First-principles data

Formula	Space group	experiment	Method	Cell volume per atom [Å³ per atom]
hexagonal Laves phase TiFe2	-	volume 13.00 Å³/atom (diffraction)	MACE-MPA-0 (machine-learned potential)	12.9
RbKGeF6	P3m1	-	DFT (PBE)	16.3
InGa2PSb2	I-4m2	-	DFT (PBEsol)	27.4
ordered Hg0.5Zn0.5Te	R3m	-	PET-MAD-S 1.6 (machine-learned potential)	31.9
ordered PbS0.6Se0.4	R-3m	-	PET-OMat-S (machine-learned potential)	28.2
L10 PtFe	P4/mmm	volume 13.80 Å³/atom (diffraction)	MACE-MPA-0 (machine-learned potential)	14.1
HfSnS2Se2	Pm	-	PET-OMat-S+D3(BJ) (machine-learned potential)	23.8
SnSi5	P3m1	-	DFT (PBEsol)	22.2